Calculated properties

Si-II, uniaxially strained by -2.4% along [110] by PBE -> electronic DOS in a window of about ±0.2 eV centered on the Fermi energy 0.349 states/eV per atom, mean Fermi speed 12.55 10⁵ m/s, energy difference ΔE with respect to the unstrained lattice 6.717 meV atom⁻¹, uniaxial stress (tension positive) -5.958 GPa
SiO₂ in #182, biaxially strained by -1.2% in the (0001) plane by SevenNet-0+D3(BJ) (machine-learned potential) -> cell volume per atom 15.3 A^3/atom [measured: unstrained SiO2 (P3121): volume 12.62 Å³/atom (diffraction)]
face-centered cubic Pd by GFN1-xTB (tight binding) -> cell volume per atom 15.8 A^3/atom [measured: volume 14.75 Å³/atom (diffraction)]
PbCdSSe in #25, using the HgCdSSe cell parameters by HSEsol -> calculated Eg 0.74 eV